First-principles data

We ran HSE06 on RbPO3 (P21/c) and found that its calculated band gap is 7.00 eV. We ran HSE06 on the (11-20) surface of ordered AlP0.75As0.25 (P3m1, trigonal) (5.8 Å film) and found that its ionization potential is 6.15 eV. We ran HSE06 on a Ge_Ga center (4-fold site) in SrFeGa4 (Pmma, orthorhombic) (1 in 16) (remark: doubtful: it includes the strain energy of another functional's geometry) and found that its substitution energy is 0.20 eV. We ran r²SCAN on MgTa3Fe8 (P3m1, trigonal) and found that its density of states within about 0.4 eV of the Fermi level is 0.702 states/eV per atom, its spin polarisation near the Fermi level is 12.23 % and its largest spin moment on one atom is 2.498 μB. We ran PBEsol on the (11-20) surface of ordered Mg0.2Cd0.4Zn0.4Se (R3m, rhombohedral) (4.1 Å film) and found that its ionization potential is 5.86 eV. When Ca6Au5Cu (Cmmm, orthorhombic) is calculated with PBEsol, the density of states within about 0.4 eV of the Fermi level is 0.629 states/eV per atom. When the (010) surface of Ru3NiAl6 (Amm2, orthorhombic) (8.6 Å film) is calculated with EV93, the density of states within about 0.2 eV of the Fermi level is 0.494 states/eV per atom. We ran HISS on the (100) surface of VW2GeSi5 (Fmm2, orthorhombic) (9.0 Å film) and found that its density of states within about 0.2 eV of the Fermi level is 0.411 states/eV per atom. When a Bi_Fe center in Fe3Ge (Pm-3m, cubic) (8.33% Bi) is calculated with PBEsol+DMFT, the largest lasting moment of a d shell in the paramagnet is 2.023 μB and the largest instantaneous moment of a d shell is 2.459 μB. We ran r2SCAN+rVV10 on Mn substituting for Co (next to 4 Co and 8 Ni) in WCo3Ni4 (I4/mmm) (1 in 12) and found that its density of states within about 0.4 eV of the Fermi level is 0.784 states/eV per atom, its spin polarisation near the Fermi level is -38.27 %, its net spin moment of the cell is 28.25 μB and its largest spin moment on one atom is 3.750 μB. When the (110) surface of Nb2MoCo (P4/mmm) (8.9 Å film) is calculated with SCAN+rVV10, the density of states within about 0.2 eV of the Fermi level is 0.803 states/eV per atom, the spin polarisation near the Fermi level is -1.63 % and the largest spin moment on one atom is 1.599 μB. We ran PBEsol on the (100) surface of Hf2Zr2CN (Cmmm, orthorhombic) (7.5 Å film) and found that its density of states within about 0.2 eV of the Fermi level is 0.833 states/eV per atom. When C substituting for N in Sc2AlN (P63/mmc) (25% C) is calculated with LDA, the density of states within about 0.4 eV of the Fermi level is 0.607 states/eV per atom. When the (110) surface of Ca3PbH2 (Cmcm, orthorhombic) (13.9 Å film) is calculated with r²SCAN, the distance between the film's outermost nuclei is 12.77 Å and the shortest distance between two atoms is 2.183 Å. When the (100) surface of YbAu3 (Pmmn) (7.4 Å film) is calculated with HSE06, the work function is 3.96 eV. We ran LDA on a v_Y (q = 0) center (6-fold site) in Y8Si3Te3Se (R-3m, rhombohedral) (30-atom cell, from the pure elements) (remark: doubtful: it includes the strain energy of another functional's geometry) and found that its defect formation energy is 4.70 eV. When the (11-20) surface of NaMgCuF6 (P312) (10.3 Å film) is calculated with PBEsol+DMFT, the calculated band gap is 3.71 eV. We ran r2SCAN+D3(BJ)-ATM on the (101) surface of Ti4CuGa5 (P4/m, tetragonal) (13.1 Å film) and found that its work function is 3.88 eV. When a Hf_Ca center in BaCaZnIn (F-43m, cubic) (1 in 8) is calculated with rev-vdW-DF2 (remark: doubtful), the density of states within about 0.4 eV of the Fermi level is 0.709 states/eV per atom. We ran r²SCAN on a S_Se center in ZrGaSe (P4/nmm, tetragonal) (1 in 8) and found that its density of states within about 0.4 eV of the Fermi level is 0.458 states/eV per atom. We ran PBEsol on NbMo2Rh (Ama2) and found that its volume is 15.5 Å³ per atom. We ran PET-MAD-S 1.6+D3(BJ) (machine-learned potential) on Sn2Ge2S3Se5 (Pm) (remark: without LO-TO splitting) and found that its top optical phonon is 331 cm⁻¹. We ran r2SCAN+D3(BJ) on a neutral Nb vacancy (next to 3 S and 3 Se) in Nb2Sn2S7Se (P3m1) (36-atom cell) and found that its mean outward shift of the defect site's first shell of neighbours is 0.201 Å and its largest shift of a host atom is 0.544 Å. We ran HSE06 on FeIrB (Fdd2) and found that its calculated band gap is 0.00 eV. When titanium(II) fluoride (TiF2) (Fm-3m, cubic) is calculated with SevenNet-0 (machine-learned potential), the volume is 11.7 Å³ per atom. Experimentally, it has a volume of 11.42 Å³/atom (diffraction). When the (11-20) surface of Au2SnBi (P-6m2, hexagonal) (8.9 Å film) is calculated with BLYP, the work function is 4.09 eV. When the (100) surface of Zr5Ru (C2/m, monoclinic) (10.2 Å film) is calculated with r2SCAN+SOC, the density of states within about 0.2 eV of the Fermi level is 1.266 states/eV per atom. When the (110) surface of cadmium carbodiimide (CdCN2) (I-42d, tetragonal) (3.4 Å film) is calculated with PBEsol, the surface energy is 0.28 J/m². We ran MACE-MPA-0 (machine-learned potential) on the (100) surface of Hf2Ga5 (P4/mbm) (9.3 Å film) and found that its surface energy is 1.28 J/m². When Co2Ni3Cu (P-3m1) is calculated with MACE-MPA-0 (machine-learned potential), the energy of formation is 0.04 eV per atom. We ran r²SCAN on a Cd_Au center in CaAu2In (Fm-3m, cubic) (1 in 16) and found that its substitution energy is 0.59 eV. We ran LDA on a Ge_Al center in purple plague (gold dialuminide) (Fm-3m, cubic) (1 in 16) and found that its density of states within about 0.4 eV of the Fermi level is 0.281 states/eV per atom.